Calculated properties

formula  symmetry  system  functional  theoretical smallest direct gap [eV]  experiment
tetragonal Cu2HgI4  -  under uniaxial strain of +3% in the [001] direction  RS-DDH  2.006  Cu2HgI4 (I-42m): band gap 1.96 eV (film, optical measurement)
Cd2GeS4  I-4  -  DFT-LDA  1.626  -